Calculations on substitutional Sn on the Tl site (site 5 of 5) in Li<sub>6</sub>CdTl<sub>5</sub> [P3m1] (1 in 15) with PBEsol yield a lattice constant a of 4.782 Å, a lattice constant c of 12.20 Å, a mean distance from the doped site to its 14 nearest neighbours of 3.130 Å and a change in volume per atom of -0.207 %.
With PBE, we obtain for B substituting for C in 3C-SiC [F-43m] (1 in 27) (remark: doubtful: the moment doesn't fit the electron count, so bands are partly filled on this k-mesh) a net spin moment of the cell of 0.715 μB and a largest spin moment on one atom of 0.045 μB.
With rVV10, we obtain for substitutional Ag on the Pb site in β-PbO [Pbcm] (1 in 16) a substitution energy of 2.96 eV.
With PBE, we obtain for rhombohedral LaFeO<sub>3</sub> a volume of 11.8 Å³/atom. As measured, LaFeO3 (Pnma) has a volume of 12.11 Å³/atom (diffraction).
With PBE, we obtain for Si<sub>3</sub>C [P-4m2] a lattice constant a of 3.440 Å and a lattice constant c of 5.027 Å.
Calculations on a neutral vacant Mo site in a sheet of MoTe<sub>2</sub> (36-atom cell) with PBEsol yield a work function of 4.54 eV.
With PET-MAD-S 1.6 (machine-learned potential), we obtain for LiCu<sub>2</sub>Cd [P6<sub>3</sub>/mmc] a bulk modulus of 69 GPa.
With PET-MAD-S 1.6 (machine-learned potential), we obtain for Pb<sub>2</sub>CdHg<sub>3</sub>Se<sub>2</sub>Te<sub>4</sub> [Cm] an energy of formation of -0.36 eV/atom.
With r2SCAN, we obtain for a neutral vacant Ge site in ordered Ge<sub>0.5</sub>Si<sub>0.5</sub>O<sub>2</sub> [Cmmm] (24-atom cell) a net spin moment of the cell of 3.985 μB and a largest spin moment on one atom of 0.583 μB.
With PBE, we obtain for the (110) surface of Fe2PtPd [Pmmm] (6.5 Å film) a net moment of 1.72 μB/atom.
Calculations on the BAlNP (11-20) surface [R3m] (9.5 Å film) with WC yield a computed smallest direct gap of 1.248 eV.
With PBEsol, we obtain for the (110) surface of CoMn [Pm-3m] (4.0 Å film) a computed band gap of 0.00 eV.
With PBEsol+D3(BJ), we obtain for ordered Cd<sub>0.75</sub>Zn<sub>0.25</sub>Se [Cm] (remark: doubtful: it includes the strain energy of another functional's geometry) an energy of formation of -0.46 eV/atom.
With PBE, we obtain for Cs<sub>2</sub>InBiBr<sub>5</sub>Cl [I4mm] a hole mass (harmonic mean over directions) of 0.113 m_e.
With PBEsol, we obtain for the neutral Pd self-interstitial in orthorhombic PdSi (32-atom cell, Si-rich) a defect formation energy of 2.46 eV.
Calculations on HfTa<sub>4</sub>C<sub>5</sub> [C2/m] with r2SCAN yield a density of states within about 0.2 eV of the Fermi level of 0.259 states/eV per atom.